First-principles data

Within LDA+U, a sheet of O1-CoO2 (P-3m1) (2 layers) is found to have a computed band gap of 0.72 eV.
Cd6Mg2S3Se4Te (#8) was studied in DFT-PBEsol, where its ρ equals 4.881 g cm⁻³, its mean NN distance equals 2.553 Å, its unit-cell parameter a equals 13.81 Å, its b lattice parameter equals 8.471 Å, its c-axis length equals 10.07 Å and its cell angle beta (conventional cell) equals 133.1 degrees.
Within DFT-PBE, C3HfTa2 (#164) is found to have a density of electronic states g(E) within roughly 0.2 eV on either side of the Fermi level of 0.278 states/eV per atom, a G_VRH of 215.2 GPa, a Young's modulus (Voigt–Reuss–Hill average) of 520.2 GPa, an elastic stiffness constant C11 of 572.6 GPa, an elastic stiffness constant C12 of 139.7 GPa and an elastic stiffness constant C13 of 178.0 GPa.
Within PET-OMAD-S (machine-learned potential), InGa3As3Sb (Cm) is found to have a bulk modulus K of 55 GPa.
Within PET-OMat-S+D3(BJ) (machine-learned potential), S3SeSn2 (#31) is found to have a volume per atom of 23.5 Å³ per atom.
Within DFT-PBEsol, a neutral P vacancy (site 2 of 2) in Al4AsP3 (#115) (+1.5% biaxial (001) strain, 32-atom supercell, elemental reference states) (remark: doubtful: it includes the strain energy of another functional's geometry) is found to have an energy of formation of 4.19 eV.
CdSnTe3 (R3m) was studied in MACE-MPA-0 (machine-learned potential), where its volume per atom equals 30.9 Å³ per atom.
zinc-blende AlP was studied in DFT-PBE, where its volume per atom equals 20.9 Å³ per atom.
Within DFT-PBEsol, a neutral C-on-N antisite defect (next to 3 Nb and 3 Ta) in CNNbTa (#156) (32 atoms per supercell) is found to have a density of electronic states g(E) within roughly 0.4 eV on either side of the Fermi level of 0.363 states/eV per atom.
Substitutional Zn on the Al site (site 2 of 2) in AlInN2 (#156) (1/8 substitution) was studied in DFT-PBEsol, where its substitution energy equals 3.69 eV.
Ag2GaLi (#225) was studied in DFT-PBE, where its density of electronic states g(E) within roughly 0.4 eV on either side of the Fermi level equals 0.290 states/eV per atom.
A (100) slab of HfO4Zr (#119) (4.0 Å thick layer) was studied in DFT-PBEsol, where its mean NN distance equals 1.995 Å, its geometric slab thickness excluding atomic radii equals 3.845 Å and its shortest interatomic distance equals 1.940 Å.
Within DFT-PBEsol, a (110) slab of AlCuNi (#107) (8.2 Å thick layer) is found to have a workfunction of 4.90 eV.
Within DFT (LDA), neutral H at an interstitial site in kesterite Cu2S4SnZn (supercell size: 32 atoms, reference: pure elements) is found to have an energy of formation of 1.10 eV.
Within DFT-PBE, In2N5Sc3 (#12) (remark: doubtful: it includes the strain energy of another functional's geometry) is found to have an enthalpy of formation of -0.97 eV/atom.
A (110) slab of AlSb (13.1 Å thick layer) was studied in DFT-PBE, where its electron affinity χ equals 4.12 eV. Experiment gives it an electron affinity of 3.6 eV (single crystal, (110) face, 300 K).
A (110) film of Nb (about 9 Å thick, with Au for the outermost Nb) was studied in DFT-PBE, where its workfunction equals 4.61 eV.
A neutral B vacancy (site 2 of 2) in BN (P-6m2) (36-atom cell) was studied in B3LYP, where its computed maximum gap around the Fermi energy equals 4.334 eV and its computed HOMO-LUMO energy gap ΔEHL equals 0.000 eV. As measured, undoped BN (P-6m2) has an optical gap of 6.04 eV (deep-UV cryogenic micro-photoluminescence of the exciton).
GdN2Y (#123) was studied in DFT-PBEsol, where its magnetic moment equals 1.75 μB/atom.
Cl8CsK3Pd2 (#69) was studied in DFT-PBEsol, where its ρ equals 2.903 g cm⁻³, its mean NN distance equals 2.568 Å, its unit-cell parameter a equals 8.497 Å, its b lattice parameter equals 13.94 Å, its c-axis length equals 14.43 Å and its average distance d_avg from Cs to the 8 nearest atoms equals 3.418 Å.
Pd was studied in DFT-PBEsol, where its volume per atom equals 14.6 Å³ per atom. When Pd (Fm-3m) is measured, the volume is 14.75 Å³/atom (diffraction).
Ge3Sn (#12) was studied in DFT-PBEsol, where its volume per atom equals 25.7 Å³ per atom.
A (110) slab of CoNiRu2 (#47) (8.4 Å thick layer) was studied in DFT-PBEsol, where its density of electronic states g(E) within roughly 0.2 eV on either side of the Fermi level equals 1.385 states/eV per atom, its spin polarization P close to the Fermi level equals -3.92 % and its largest local magnetic moment (spin contribution) equals 1.104 μB.
Within DFT-PBEsol, half-Heusler InLiSn is found to have a density of electronic states g(E) within roughly 0.4 eV on either side of the Fermi level of 0.132 states/eV per atom.